Computed values

With MACE-MPA-0+D3(BJ) (machine-learned potential), we obtain for SeO2 in Pmc21 a volume of 15 Å³/atom. In experiments on SeO2 (P42/mbc), the volume is 14.75 Å³/atom (286 K, diffraction).

With HSE06, we obtain for a neutral P monovacancy (site 1 of 5) in ordered In0.375Ga0.625P0.625As0.375 in Pmm2 (32 atoms per supercell, pure elements as reference) (remark: doubtful: it includes the strain energy of another functional's geometry) a formation energy of 3.1 eV.